Computed values

| Compound | Symmetry | System | Functional | Remark | Calculated electronic band gap [eV] | experiment |
|---|---|---|---|---|---|---|
| gamma-MgH2 | Pbcn | started as Pca21 | GW (G0W0 from PBE) | - | 5.6 | - |
| cubic LuH2 | - | (001) plane strained biaxially by -2% | PBEsol | - | 0.0 | unstrained LuH2 (cubic fluorite, Fm-3m): band gap 0 eV (metallic, no gap) |
| orthorhombic LiH2N | No. 56 | - | r2SCAN+D3(BJ) | - | 3.8 | - |
| monoclinic SnSi3O8 | No. 12 | - | GW (G0W0 from PBE) | - | 5.9 | - |
| InAlPBi | R3m | -4.5% biaxial strain in the (0001) plane, other dimensions held | r2SCAN | doubtful: so small a gap may close between the k-points | 0.0 | - |
| SrH4As2O8 | P-1 | on the lattice of CaH4As2O8 | HSE06@PBE | - | 5.8 | - |
| monoclinic ZnCdMg2S4 | No. 6 | - | PBEsol | - | 2.0 | - |
| monoclinic Zn3HgS2Se2 | No. 8 | uniaxial strain ∥ [100]: +0.75% | vdW-DF | - | 0.7 | - |
| orthorhombic MoW2O9 | No. 65 | (001) plane strained biaxially by +1.2% | HSE06@PBE | - | 1.8 | - |
| orthorhombic ZrTe5 | No. 63 | - | HSE03 | doubtful: the step to a band edge, which was taken from another method's bands, may not hold here | 0.0 | band gap 0.04 eV (255 K, ARPES) |
| SnCsBrI2 perovskite | No. 123 | - | r2SCAN+rVV10 | - | 0.4 | SnCsBrI2 (phase not stated): optical gap 1.37 eV (Tauc plot) |
| orthorhombic Pb2SiC | No. 25 | uniaxial strain ∥ [001]: -1.2% | rev-vdW-DF2 | - | 0.0 | - |
| orthorhombic In3PdNi2 | No. 65 | (001) plane strained biaxially by +3% | LDA (VWN) | - | 0.0 | - |
| BaSrTi2O6 | P4mm | - | PBE0 | - | 4.0 | BaSrTi2O6 (alloy, Pm-3m): band gap 3.46 eV (film, optical absorption edge) |
| SnGeO4 | Cmmm | +1.5% uniaxial strain along [001] | GW (G0W0 from PBE) | - | 2.4 | - |
| tetragonal ZrHfC2O8 | No. 119 | P = 6 GPa | r2SCAN+rVV10 | - | 5.0 | - |
| rhombohedral NbTaNa2O6 | No. 146 | - | HSE06@PBE | - | 4.5 | - |
| orthorhombic Al8Cu6IrRu | No. 65 | uniaxial strain ∥ [100]: +0.5% | PBE | - | 0.0 | - |
| Rb2Na2PBr | P4mm | - | PBE | - | 0.2 | - |
| orthorhombic HfZr3O8 | No. 38 | - | PBE | - | 4.2 | - |
| cubic BaTiO3 | Pm-3m | +4.5% uniaxial strain along [001] | PBEsol | - | 1.6 | unstrained BaTiO3 (Pm-3m): band gap 3.41 eV (thermal gap from high-temperature equilibrium conductivity (above 600 C), conductivity minimum vs PO2) |
| HfTeO4 | Cmmm | - | GW (G0W0 from PBE) | - | 2.0 | - |
| tetragonal Ca4PI5 | No. 139 | with the lattice vectors of Ca4AsI5 | GLLB-SC | - | 4.1 | - |
| zircon-type ThGeO4 | - | uniaxial strain ∥ [100]: -1% | PBEsol | - | 3.8 | - |